## HfTa2ZrSi4 [Pmm2]
PBE results
mean atomic volume: 17.1 Å³ per atom

## Ag2CoO2 [R-3m]
RPBE results
mean atomic volume: 12.8 Å³ per atom

## Mn3Fe3Sn2N2 [P-4m2]
MACE-MPA-0 (machine-learned potential) results
mean atomic volume: 12.0 Å³ per atom

## Fe3Co2Mn [P-3m1], biaxial ε_∥ = +2%, (10-10) plane
PET-OMat-S (machine-learned potential) results
mean atomic volume: 11.5 Å³ per atom

## ZrTiCu2 [Amm2], biaxial ε_∥ = -0.8%, (100) plane
EAM (force field) results
remark: doubtful: it relaxed to a cell whose proportions differ from the given one's by over 8%
mean atomic volume: 15.3 Å³ per atom

## CsNaLi2Cl6 [P4/mmm], pressurized to 4.5 GPa
PBEsol results
mean atomic volume: 20.2 Å³ per atom

## Gd2SiMoO8 [I-4], biaxial ε_∥ = +0.75%, (001) plane
CHGNet 0.3.0 (machine-learned potential) results
mean atomic volume: 12.5 Å³ per atom

## InSi2VO8 [I-4m2]
SevenNet-l3i5 (machine-learned potential) results
mean atomic volume: 10.5 Å³ per atom

## B2PN [P-4m2], pressurized to 2 GPa
PBE results
mean atomic volume: 8.7 Å³ per atom

## W
AM05 results
mean atomic volume: 15.7 Å³ per atom
observed: volume 15.85 Å³/atom (diffraction)

## Sb [Pm-3m]
optB88-vdW results
mean atomic volume: 30.4 Å³ per atom
observed: volume 31.55 Å³/atom (diffraction)

## Pt7NiGe4Si4 [Pm], biaxial ε_∥ = +0.5%, (001) plane
SevenNet-l3i5 (machine-learned potential) results
mean atomic volume: 15.8 Å³ per atom